DFT results

Formula & Symmetry & Case & Method & Remark & Result & measured \\
\hline
Zr₂TiVN₄ & R3m, #160 & Cr dopant on a vanadium site, 1 in 4 & HSE06 & doubtful: the cell isn't fully relaxed & average DOS within approximately ±0.4 eV of the Fermi level 0.258 states/eV per atom; DOS spin polarization near EF -4.83 %; M_tot per cell 7.428 μ_B; maximum local spin moment 2.567 μ_B & - \\
ordered Sr₂.₅Ca₀.₅Zn₂ & P4/mmm, #123 & (110) surface, 5.4 Å film & GGA-PBEsol & - & specific surface energy 0.53 J/m2 & - \\
W2Ga2Al7 & - & (010) film, about 12 Å thick (on the ordered crystal's own axes), with Pb for the outermost Ga & GGA-PBEsol & - & calculated energy gap 0.00 eV & - \\
distrontium silicate & Fddd, #70 & - & LDA & - & calculated energy gap 3.84 eV & - \\
copper indium ditelluride & Pmn2₁, #31 & (100) surface, 4.4 Å film & r²SCAN & - & calculated energy gap 0.94 eV & bulk CuInTe2 (I-42d): band gap 1.06 eV \\
MgSc₃Pt₂ & Pmc2₁, #26 & - & GGA-PBEsol & - & average DOS within approximately ±0.4 eV of the Fermi level 0.851 states/eV per atom & - \\
CrNi₆Sb & P4/mmm, #123 & neutral vacancy on the Cr sublattice, 32-atom cell, from the pure elements & GGA-PBEsol & - & E_form 1.43 eV & - \\
CuInS2 & R3m & (11-20) surface, 9.7 Å film & r²SCAN+D4 & - & specific surface energy 0.55 J/m2 & - \\
LaPt₄Zn₂Al & R3̄m, #166 & - & r²SCAN & - & average DOS within approximately ±0.2 eV of the Fermi level 0.420 states/eV per atom & - \\
SrCrF₄ & I4/mcm, #140 & - & LAK & - & maximum local spin moment 3.704 μ_B & - \\
AlB2-type magnesium diboride & - & Sc dopant on a Mg site, 1 in 24 & BEEF-vdW & - & substitution energy -2.05 eV & - \\
Pt₄Ni₃Sn & I4/mmm, #139 & (100) surface, 7.8 Å film & r²SCAN & doubtful: the cell isn't fully relaxed & total magnetic moment per atom 0.41 μ_B/atom & - \\